DFT results

1. KCo2F6 [P21/m]: r2SCAN+U ΔEf -2.45 eV per atom
2. manganese(II) selenide (MnSe) [P4/nmm]: r²SCAN largest site-resolved magnetic moment 4.11 μB, Js 0.00 T, energy gain of the FM state over the most stable alternative spin configuration -352.6 meV per magnetic atom
3. MgCd2WO6 [R3]: HSEsol calculated Eg^dir 4.51 eV, theoretical density 7.41 g cm⁻³, energy relative to competing phases 18 meV atom⁻¹
4. Cs3CoFeO5 [P3m1]: r2SCAN+rVV10 ΔEf -1.58 eV per atom
5. Mg4Fe2TiO8 [I4/mmm]: HSE calculated Eg^dir 2.46 eV, theoretical density 4.17 g cm⁻³
6. NaZnP [P4/nmm]: r2SCAN+rVV10 theoretical density 3.60 g cm⁻³, energy relative to competing phases 13 meV atom⁻¹, E_coh 2.64 eV per atom
7. barium orthotitanate (Ba2TiO4) [Fmm2]: the RPA on formation and cohesion (on PBEsol's orbitals) (remark: from hcp Ti) formation energy in the random phase approximation -3.22 eV per atom [experiment: Ba2TiO4 (P21/c): formation enthalpy -2243 kJ/mol]
8. SnBrCl [R-3]: r2SCAN+rVV10 net spin moment 0.00 μB/atom
9. Pt2TeCl2 [Imm2]: rev-vdW-DF2 volume per atom 22.8 Å3/atom
10. KLiSiF6 [P6_3mc]: r2SCAN0 net spin moment 0.00 μB/atom
11. MoCoSi [Pnma]: r²SCAN largest site-resolved magnetic moment 0.66 μB, Js 0.28 T, magnitude of the spin polarization at the Fermi level 34 %, energy gain of the FM state over the most stable alternative spin configuration 8 meV per magnetic atom
12. Li3Mn2Fe3O8 [Pc]: r²SCAN volume per atom 11.4 Å3/atom
13. ZrRh2Be [Fm-3m]: r²SCAN net spin moment 0.00 μB/atom
14. PrMgNi4H4 [Pmn2_1]: r²SCAN volume per atom 10.2 Å3/atom
15. MoRe2Se4 [P-1]: r2SCAN+rVV10 net spin moment 0.00 μB/atom
16. MnVO2 [R-3m]: r²SCAN largest site-resolved magnetic moment 4.10 μB, Js 0.00 T, energy gain of the FM state over the most stable alternative spin configuration -235 meV per magnetic atom
17. TiPdGe [Pnma]: r²SCAN volume per atom 15.5 Å3/atom [experiment: TiPdGe (P-62m): volume 15.52 Å³/atom (293 K, diffraction)]
18. Rb2LiYF6 [Fm-3m]: GGA-PBE volume per atom 16.4 Å3/atom
19. Sc2TeCl4 [C2/c], no spin: r2SCAN+U+rVV10 theoretical density 2.97 g cm⁻³
20. CoCrO2(OH)2 [Pmc2_1]: r²SCAN net spin moment 0.00 μB/atom
21. Ca2Rh5B2 [Pbam]: GGA-PBE theoretical density 7.20 g cm⁻³, energy relative to competing phases 121 meV atom⁻¹, E_coh 5.42 eV per atom, density of states at the Fermi energy 0.76 per eV per atom
22. Li14MgO8 [Imm2]: r²SCAN net spin moment 0.00 μB/atom
23. delta-molybdenum monocarbide: r²SCAN net spin moment 0.00 μB/atom
24. La3NbO6 [R-3c]: GGA-PBE theoretical density 7.08 g cm⁻³, energy relative to competing phases 225 meV atom⁻¹, E_coh 6.82 eV per atom, density of states at the Fermi energy 0.26 per eV per atom